crystal & symmetry & case & method & remark & result & experiment \\
\hline
orthorhombic Sc$_{4}$Bi$_{3}$Te & Pmm2 & - & r2SCAN+rVV10 & - & net magnetic moment 0.0 μB per atom & - \\
trigonal TlTi$_{3}$Te$_{6}$ & P-3m1 & - & r2SCAN & - & root-mean-square Fermi velocity 3.64 10⁵ m/s; plasma frequency along a 2.99 eV; plasma frequency along b 2.99 eV; plasma frequency along c 0.52 eV & - \\
orthorhombic GdScS$_{3}$ & Pnma & - & r2SCAN & - & bulk modulus 80 GPa & - \\
orthorhombic Y$_{2}$FeSbO$_{7}$ & Imma & - & r2SCAN & - & net magnetic moment 0.0 μB per atom & - \\
orthorhombic Sc$_{5}$Pd$_{4}$Si$_{6}$ & Immm & (123) surface & r2SCAN+rVV10 & - & work function 4.2 eV & - \\
orthorhombic Sc$_{2}$CuGa$_{3}$ & Pmm2 & - & r2SCAN & - & net magnetic moment 0.0 μB per atom & - \\
trigonal silicon telluride & P-31m & - & Ziman's formula (on r2SCAN's electron-phonon coupling, with PBEsol's spin-orbit correction) & - & rise of the phonon-limited resistivity with temperature at 300 K in r2SCAN, with any correction for spin-orbit coupling 0.350 % per K & - \\
Ag2CdSiSe2S2 & C2 & - & HSE06 & - & calculated least direct gap 1.85 eV & - \\
rhombohedral Ti$_{6}$Ni$_{7}$ & R-3m & - & r2SCAN & - & volume 13 Å³ per atom & - \\
monoclinic cadmium hypophosphite & C2/c & - & r2SCAN+rVV10 & - & highest vibration at Γ, without the longitudinal shift 2442 cm⁻¹; strongest Raman line between 120 and 400 cm⁻¹ 207 cm⁻¹; scattering efficiency of the strongest Raman line between 120 and 400 cm⁻¹ 32.6 10⁻⁹ per cm and steradian; share of the strongest Raman line between 120 and 400 cm⁻¹ in the spectrum's area 5 %; scattering efficiency of all the Raman lines between 120 and 400 cm⁻¹, longitudinal ones aside 74.5 10⁻⁹ per cm and steradian & - \\
monoclinic lithium zinc germanate & Pc & - & Boltzmann equation in r2SCAN & - & share of the lattice thermal conductivity that is tunnelling between modes at 300 K by the Boltzmann equation in r2SCAN 2.00 %; ratio of the best direction's lattice thermal conductivity to the worst's at 300 K by the Boltzmann equation in r2SCAN 1.23; lattice thermal conductivity in its worst direction at 300 K by the Boltzmann equation in r2SCAN 12.38 W/(m K); mean width of the phonons, as a share of their frequency, at 300 K by the Boltzmann equation in r2SCAN 1.10 %; mean lattice thermal conductivity in r2SCAN at 300 K 13.6 W/(m K) & - \\
ThTc2Si2 & I4/mmm & - & r2SCAN & - & shear modulus 31 GPa; Young's modulus 88 GPa & - \\
MoAlB MAB phase & - & - & r2SCAN & - & shear modulus 155 GPa; Young's modulus 378 GPa & shear modulus = 151.2 GPa (layered orthorhombic MoAlB, ceramic, 300 K, resonant ultrasound spectroscopy), Young's modulus = 372.9 GPa (layered orthorhombic MoAlB, ceramic, 300 K, resonant ultrasound spectroscopy) \\
Ag6Cd & R-3 & (10-10) surface & r2SCAN & - & work function 4.2 eV & - \\
rhombohedral Zn$_{2}$TeSe & R3m & - & derived from AMSET without the carriers' screening of phonons (r2SCAN's bands fitted to HSE06's, with spin-orbit coupling), and from the phonons' Boltzmann equation (r2SCAN+rVV10) & - & peak figure of merit with holes at 600 K for the lattice scaled from 300 K 0.081 & - \\
CsLaHgTe3 & Cmcm & - & r2SCAN+rVV10 & - & shear modulus 12 GPa; Young's modulus 30 GPa & - \\
tetragonal MgHg$_{2}$CdSe$_{4}$ & I-42m & (001) surface & r2SCAN+rVV10 & - & ionization potential 5.9 eV & - \\
orthorhombic TaFeP & Pnma & - & r2SCAN+rVV10 & - & volume 12 Å³ per atom & - \\
orthorhombic SnVO$_{4}$ & Cmmm & - & r2SCAN+U & - & largest atomic moment 0.83 μB; magnetisation 0.18 T; lead of parallel spins over the best other order 1 meV per magnetic atom & - \\
tetragonal NdBiO$_{2}$Br$_{2}$ & P4/nmm & temperature: 300 & Boltzmann equation in the hybrid HSE06+D3 & relaxed again to a c axis 9% shorter than its try's & mean lattice thermal conductivity at 300 K by the Boltzmann equation in HSE06 2.83 W/(m K); mean width of the phonons, as a share of their frequency, in HSE06 at 300 K 3.1 %; share of the lattice thermal conductivity that is tunnelling between modes in HSE06 at 300 K 6.11 % & - \\
simmonsite Na$_{2}$LiAlF$_{6}$ & - & - & r2SCAN+rVV10 & - & calculated band gap 8.6 eV & - \\
tetragonal ErCoC & P4$_{2}$/mmc & (001) surface & r2SCAN & - & surface energy 2.0 J/m² & - \\
orthorhombic Zr$_{3}$SnO & Cmcm & - & the bands' velocities (r2SCAN, with PBEsol's spin-orbit correction) & - & plasma energy in r2SCAN 3.08 eV & - \\
monoclinic Ge$_{2}$Te$_{3}$ & C2/c & temperature: 300 & r2SCAN+rVV10 & - & lattice thermal conductivity in its best direction at 300 K by the Boltzmann equation in r2SCAN 0.70 W/(m K); mean lattice thermal conductivity with one isotope of each element at 300 K by the Boltzmann equation in r2SCAN 0.57 W/(m K); share of the heat-carrying phonons' scattering that is by four-phonon collisions at 300 K by the Boltzmann equation in r2SCAN 15.9 %; free path beyond which half of the heat is carried at 300 K by the Boltzmann equation in r2SCAN 26.9 nm; lattice thermal conductivity along a at 300 K by the Boltzmann equation in r2SCAN 0.62 W/(m K); lattice thermal conductivity along b at 300 K by the Boltzmann equation in r2SCAN 0.70 W/(m K) & - \\
tetragonal Y$_{2}$Tl$_{3}$ & P4/m & (210) surface & r2SCAN & - & surface energy 0.8 J/m² & - \\
PbTi(BO3)2 & R-3 & - & HSE06 & - & formation energy -2.5 eV per atom & - \\
Fe2O(SO4)2 & Cmce & - & r2SCAN+U & - & bulk modulus 50 GPa & - \\
Cr3Si-type V$_{3}$As & - & - & phonons alone in r2SCAN, at 300 K & - & mean free path of electrons at 300 K 3.7 nm; phonon-limited resistivity at 300 K 75.23 μΩ cm & - \\
monoclinic Ni$_{6}$(P$_{3}$O$_{10}$)(P$_{2}$O$_{7}$)$_{2}$ & P2$_{1}$/m & - & r2SCAN+U & - & density 3.82 g/cm³; energy above competing phases 29 meV/atom; states at Fermi level 0.27 per eV per atom & - \\
rhombohedral PbNb2O6 & R3m & - & HSE06 & - & calculated band gap 4.0 eV & - \\
orthorhombic Zn$_{3}$WN$_{4}$ & Pmn2$_{1}$ & - & r2SCAN & - & calculated band gap 3.0 eV & band gap = 4.0 eV (powder, diffuse reflectance) \\
tetragonal magnesium antimonate & P4$_{2}$/mnm & - & Boltzmann equation in r2SCAN & - & share of the lattice thermal conductivity that is tunnelling between modes at 300 K by the Boltzmann equation in r2SCAN 1.03 %; ratio of the best direction's lattice thermal conductivity to the worst's at 300 K by the Boltzmann equation in r2SCAN 1.20; lattice thermal conductivity in its worst direction at 300 K by the Boltzmann equation in r2SCAN 27.51 W/(m K); mean width of the phonons, as a share of their frequency, at 300 K by the Boltzmann equation in r2SCAN 0.71 %; mean lattice thermal conductivity at 300 K by the Boltzmann equation in r2SCAN 29.35 W/(m K); mean lattice thermal conductivity in r2SCAN at 300 K in grains of 50 nm 10.5 W/(m K) & - \\